Calculations on AlIn2N3 (Imm2) with PET-OMAD-S (machine-learned potential) yield a Debye temperature Θ_D from the average sound velocity of 460.4 K.

In the lab, BaAg2Ge2 (I4/mmm) shows a volume of 22.42 Å³/atom (diffraction). With MACE-MPA-0 (machine-learned potential), we obtain for BaAg2Ge2 (I4/mmm) a volume of 23.6 Å³/atom.